DFT results

## monoclinic AlNbO4 (C2/m), +2% biaxial strain in the (001) plane
AM05 results
calculated direct gap E_g,dir: 3.758 eV

## HfAu2Sr2Se5 (C2/m)
Hartree-Fock results
calculated direct gap E_g,dir: 6.421 eV

## PbS2 (I4/mcm)
HSE06 results
calculated direct gap E_g,dir: 1.402 eV

## SnSiGe2 (P-4m2), (001) in-plane biaxial strain of -2.25%, no out-of-plane cell relaxation
PBE0 results
calculated direct gap E_g,dir: 1.524 eV

## BiFrCl6 (R-3)
GGA-PBEsol results
calculated direct gap E_g,dir: 1.048 eV

## Sn3Ge2S10 (P-3m1), -2.4% biaxial strain in the (0001) plane, other dimensions held
HSE06 results
calculated direct gap E_g,dir: 1.830 eV

## AgGeP (R3m)
HSE06 results
calculated direct gap E_g,dir: 1.912 eV

## Hg2AsI2 (P-1), under 8 GPa pressure
M05 results
calculated direct gap E_g,dir: 2.763 eV

## scheelite-type scandium vanadate
HSE06 results
calculated direct gap E_g,dir: 3.936 eV
experiment: ScVO4 (I41/amd): optical gap = 3.49 eV (77 K, lowest band of the luminescence excitation spectrum)

## Hg2Cd2SSeTe2 (Cmm2)
r²SCAN results
remark: doubtful: the gap is so narrow that the bands may be crossed or inverted
calculated direct gap E_g,dir: 0.132 eV

## Cd3AsBr3 (Pm)
OFR2 results
calculated direct gap E_g,dir: 1.023 eV

## Cs2SN2 (R-3m)
WC results
calculated direct gap E_g,dir: 1.310 eV